monoclinic FeWSn₂ (P2₁, monoclinic), (010)-plane biaxial strain: +0.8%; DFT (PBEsol); N(E) within ~0.2 eV of E_F: 0.776 states/eV per atom; spin polarisation in the vicinity of the Fermi level: -51.92 %; maximum local spin moment: 2.120 μ_B; strain energy E_s: 1.748 meV/atom; average in-plane normal stress (+ tensile, − compressive): 1.777 GPa
orthorhombic CdSTe₄ (Pmn2₁, orthorhombic); MACE-MPA-0 (machine-learned potential); E_form: -0.02 eV atom⁻¹
trigonal CsLi₃S₂ (P3̄m1, trigonal), (0001) plane strained biaxially by +2%, remaining dimensions unchanged; DFT (PBE); calculated minimum vertical band gap: 2.832 eV
GaSe, sheet; DFT (PBE); VBM depth below vacuum: 5.83 eV
hexagonal AuLi (P6₃/mmc, hexagonal), with the lattice vectors of AuSn; DFT (PBE); softest optical mode frequency at q = 0 (negative if unstable): 60.40 cm⁻¹
hexagonal Nb₂TaMoP₄ (P6̄m2, hexagonal), with the lattice vectors of W₂TaMoP₄; PW91; calculated energy band gap: 0.00 eV
Ni3BP (Cmcm); DFT (PBE); maximum local spin moment: 0.000 μ_B
monoclinic Cd₂Al₃InSe₈ (C2, monoclinic); PET-MAD-S 1.6 (machine-learned potential); softest optical mode frequency at q = 0 (negative if unstable): 39.72 cm⁻¹
rock-salt SnS (Fm3̄m, cubic), (001)-plane biaxial strain: +2%; DFT (PBE); strain energy E_s: 7.971 meV/atom; average in-plane normal stress (+ tensile, − compressive): 2.512 GPa
monoclinic Sn₃GeO₈ (C2/m, monoclinic), ε_[100] = -1.5%, uniaxial; DFT (PBE); average electron effective mass: 0.17 m_0
orthorhombic CrFePt₂Ni₄ (Pmmm, orthorhombic); PET-OMat-S (machine-learned potential); bulk modulus: 160 GPa
monoclinic KCo₂SnF₉ (C2/c, monoclinic); r2SCAN meta-GGA; calculated band gap on the k-point mesh, which may exceed the true gap (0 if below 0.1 eV): 0.74 eV
tetragonal Co₃Pt₂Mn₂ (I4/mmm, tetragonal); DFT (PBE); E_form: -0.02 eV atom⁻¹
BaSnS2 (P21/c), +2% uniaxial strain along [010]; DFT-LDA; calculated minimum vertical band gap: 1.595 eV [experiment: unstrained BaSnS2 (monoclinic, P21/c): band gap = 2.4 eV]
Fe2CoPt2Cu3 (Pmm2); DFT (PBEsol); N(E) within ~0.2 eV of E_F: 0.679 states/eV per atom; spin polarisation in the vicinity of the Fermi level: -62.20 %; maximum local spin moment: 2.975 μ_B
rhombohedral PbHgTe₂ (R3̄m, rhombohedral); DFT (PBEsol); mean atomic volume: 30.1 Å³/atom
tetragonal Y₂CoAl₈ (P4/mmm, tetragonal); DFT (PBE) (remark: without LO-TO splitting); maximum zone-center phonon frequency (no LO-TO splitting): 381 cm⁻¹
wurtzite InP (P63mc); DFT (PBEsol); cell parameter a: 4.150 Å; length of lattice vector c: 6.809 Å; D_calc: 4.768 g/cc; average distance from each atom to its closest neighbor: 2.543 Å; minimum distance from P to its nearest neighbors: 2.543 Å; longest P–neighbour distance in the first coordination sphere: 2.551 Å [experiment: InP (F-43m): density = 4.79 g/cm³ (theoretical density); InP (P63mc): a = 4.142, c = 6.801 Å (nanostructure, X-ray diffraction)]
zinc-blende GaAs (F-43m), +2% uniaxial strain along [111]; GFN1-xTB (tight binding); mean atomic volume: 24.3 Å³/atom [experiment: unstrained GaAs (F-43m): volume = 22.59 Å³/atom (diffraction)]
tetragonal Rb₃NbO₈ (I4̄2m, tetragonal); DFT (PBE); calculated energy band gap: 2.82 eV
cubic perovskite BaMoO3 (Pm-3m), at 20 GPa; PET-MAD-S 1.6 (machine-learned potential); softest optical mode frequency at q = 0 (negative if unstable): 177.1 cm⁻¹
HgCd2S2Se (P3m1), -1.6% biaxial strain in the (0001) plane; PET-OMat-S (machine-learned potential); mean atomic volume: 27.1 Å³/atom
cubic Ca₃Au₈ (Im3̄m, cubic), pressure: 3 GPa; r2SCAN meta-GGA; mean atomic volume: 21.5 Å³/atom
orthorhombic ZrSnO₄ (Cmmm, orthorhombic), (010)-plane biaxial strain: -2%; MACE-MPA-0 (machine-learned potential); strain energy E_s: 16.91 meV/atom; average in-plane normal stress (+ tensile, − compressive): -10.74 GPa
wurtzite ZnSe (P63mc), +1.2% biaxial strain in the (10-10) plane; DFT (PBE); strain energy E_s: 2.037 meV/atom; average in-plane normal stress (+ tensile, − compressive): 1.242 GPa
trigonal YAlN₂ (P3m1, trigonal); PET-OMat-S (machine-learned potential); mean atomic volume: 14.5 Å³/atom
orthorhombic In₃GaP₄ (Pmm2, orthorhombic); r2SCAN meta-GGA; directional harmonic mean hole mass ⟨1/m_h*⟩⁻¹: 0.189 m_0
orthorhombic W₂GeSiTe₈ (Pmmm, orthorhombic); DFT (PBE); E_form: 0.30 eV atom⁻¹
monoclinic SnHfSiO₆ (P2, monoclinic), with the lattice vectors of SnGeSiO₆; DFT (PBE); average electron effective mass: 0.67 m_0
MnSiN2 (Pna21), +3.6% biaxial strain in the (001) plane; DFT (PBEsol); longest Mn–neighbour distance in the first coordination sphere: 2.125 Å; out-of-plane strain normal to (001): -2.746 %
TiTaGeSi3 (C2), at 6 GPa; MS2; N(E) within ~0.2 eV of E_F: 0.237 states/eV per atom
monoclinic In₄Al₂N₄AsP (Cm, monoclinic), ε_[010] = +3%, uniaxial; mBJ; calculated minimum vertical band gap: 0.410 eV